- SnC2O6 in C222: MACE-MPA-0 (machine-learned potential) (remark: doubtful: it relaxed to a cell whose proportions differ from the given one's by over 8%; without LO-TO splitting) top zone-centre optical mode 1072 1/cm
- SiSn in Pm-3m: PBEsol average vF 13.62 10⁵ m/s, energy relative to the P3m1 phase 227.9 meV/atom
- Ba2ZrTiO6 in Pmm2: PBEsol (remark: doubtful) hole effective mass mh* harmonically averaged over directions 1.221 m0
- barium titanate (BaTiO3) in Amm2: PBEsol energy relative to the R3m phase 0.33 meV/atom
- Li in Fm-3m: PBE atomic volume 20.3 Å^3/atom [observed: volume 21.35 Å³/atom (diffraction)]
- Li2ZnTiH8 in P-1: PW91 (remark: doubtful: it includes the strain energy of another functional's geometry) formation energy from the elements -0.18 eV atom⁻¹
- zinc metavanadate (ZnV2O6) in C2: PBE0 calculated bandgap energy 4.85 eV [observed: optical gap 2.09 eV (from a Tauc plot for an indirect gap, at an unstated temperature, by diffuse reflectance, on a powder)]
- Sb6STe8, two-dimensional crystal, ε_biax = +1.6% in plane: AM05 ionization potential (IP) 5.05 eV